DFT results

At the DFT (r2SCAN) level, CoPd (space group P4/mmm) shows a largest local moment of 2.17 Bohr magnetons, a magnetization of 1.06 T, a magnitude of the spin polarisation P at the Fermi energy of 64 % and an energy advantage of parallel spin alignment over the best alternative arrangement of 72 meV per magnetic atom. Experiment gives CoPd (alloy, Fm-3m) an ordered moment of 2 μB (for Co, neutron diffuse scattering). Experiment gives CoPd (Fm-3m) a saturation moment per atom of 1.16 μB (extrapolated to 0 K and infinite field, magnetic induction).

At the r2SCAN+U level, VNaK2F6 (space group Fm-3m, cubic) (remark: the magnetic order is undecided) shows a largest local moment of 1.53 Bohr magnetons, a magnetization of 0.16 T and an energy advantage of parallel spin alignment over the best alternative arrangement of 0.0 meV per magnetic atom.

At the r2SCAN+U level, Li3CoF5 (space group P21) shows a largest local moment of 2.64 Bohr magnetons, a magnetization of 0.00 T and an energy advantage of parallel spin alignment over the best alternative arrangement of -1.1 meV per magnetic atom.

According to DFT (r2SCAN), FeTlOF2 (space group P4/mmm, tetragonal) has a largest local moment of 3.71 Bohr magnetons, a magnetization of 0.00 T and an energy advantage of parallel spin alignment over the best alternative arrangement of -247 meV per magnetic atom.

At the r2SCAN+D4 level, Ti2Bi2PoS4 (space group P-6m2, hexagonal) (remark: the magnetic order is undecided) shows a largest local moment of 0.28 Bohr magnetons, a magnetization of 0.02 T, a magnitude of the spin polarisation P at the Fermi energy of 7 % and an energy advantage of parallel spin alignment over the best alternative arrangement of 0.0 meV per magnetic atom.

At the DFT (PBE) level, RuMnP (space group P-62m, hexagonal) shows a largest local moment of 3.19 Bohr magnetons, a magnetization of 0.00 T, a magnitude of the spin polarisation P at the Fermi energy of 0.0 % and an energy advantage of parallel spin alignment over the best alternative arrangement of -47 meV per magnetic atom.

At the DFT (r2SCAN) level, FeLi4Sb2 (space group P4_222, tetragonal) shows a largest local moment of 3.11 Bohr magnetons, a magnetization of 0.00 T and an energy advantage of parallel spin alignment over the best alternative arrangement of -138 meV per magnetic atom.

According to r2SCAN+rVV10, CrTlS2 (space group R3m, rhombohedral) has a largest local moment of 2.80 Bohr magnetons, a magnetization of 0.43 T and an energy advantage of parallel spin alignment over the best alternative arrangement of 1 meV per magnetic atom. As measured, CrTlS2 (phase not stated) has a saturation moment per atom of 0.497 μB (powder, 3 K).

According to DFT (r2SCAN), FeTc2P4 (space group C2/m, monoclinic) has a largest local moment of 1.01 Bohr magnetons, a magnetization of 0.00 T, a magnitude of the spin polarisation P at the Fermi energy of 0.0 % and an energy advantage of parallel spin alignment over the best alternative arrangement of -12 meV per magnetic atom.

According to DFT (r2SCAN), SnMnLi2 (space group F-43m, cubic) has a largest local moment of 4.17 Bohr magnetons, a magnetization of 0.00 T and an energy advantage of parallel spin alignment over the best alternative arrangement of -28 meV per magnetic atom.

At the r2SCAN+rVV10 level, MnO2H (space group Pmn2_1, orthorhombic) shows a largest local moment of 3.21 Bohr magnetons, a magnetization of 0.00 T and an energy advantage of parallel spin alignment over the best alternative arrangement of -65.7 meV per magnetic atom.

According to r2SCAN+U, CoNi2TeO6 (space group R3, rhombohedral) has a largest local moment of 2.59 Bohr magnetons, a magnetization of 0.00 T and an energy advantage of parallel spin alignment over the best alternative arrangement of -12 meV per magnetic atom.

According to DFT (r2SCAN), Ru2MnP (space group Fm-3m, cubic) has a largest local moment of 3.47 Bohr magnetons, a magnetization of 0.92 T, a magnitude of the spin polarisation P at the Fermi energy of 94 % and an energy advantage of parallel spin alignment over the best alternative arrangement of 5.4 meV per magnetic atom.

At the r2SCAN+U level, MnCoNi2O6 (space group R3, rhombohedral) shows a largest local moment of 2.54 Bohr magnetons, a magnetization of 0.25 T and an energy advantage of parallel spin alignment over the best alternative arrangement of -26 meV per magnetic atom.

According to DFT (r2SCAN), Na4In2F (space group Cmmm) has a largest local moment of 0.09 Bohr magnetons, a magnetization of 0.00 T, a magnitude of the spin polarisation P at the Fermi energy of 0.0 % and an energy advantage of parallel spin alignment over the best alternative arrangement of -21 meV per magnetic atom.

According to r2SCAN+rVV10, CrSeCl (space group Pmma, orthorhombic) has a largest local moment of 2.67 Bohr magnetons, a magnetization of 0.00 T and an energy advantage of parallel spin alignment over the best alternative arrangement of -95.4 meV per magnetic atom.